crystal & symmetry & method & volume per atom [Å3/atom] & expt. \\
\hline
BaCdGa2Zn & #5 & r²SCAN & 24 & - \\
Bi2Ti & #140 & MACE-MPA-0 (machine-learned potential) & 24 & - \\
Co3Ni3PdPt & #69 & PBEsol & 12 & - \\
NbO4Zr & #109 & r²SCAN & 12 & - \\
PbRhSc3SiY3 & #174 & optPBE-vdW & 24 & - \\
HfMgNi2 & #123 & PET-OMat-S (machine-learned potential) & 15 & - \\
CSi7 & #121 & PBEsol & 17 & - \\
AsBi3SbSe2 & #2 & PBEsol & 30 & - \\
ZnO (zinc oxide) & #61 & r²SCAN & 12 & ZnO (P63mc): volume 11.80 Å³/atom (diffraction) \\
beta-platinum dioxide & - & r²SCAN & 11 & - \\
ordered Mg6ZnIn1.5Ga0.5 & #174 & HSE06 & 21 & - \\
Cs4Pd2Te3Se & Pm & PBEsol & 35 & - \\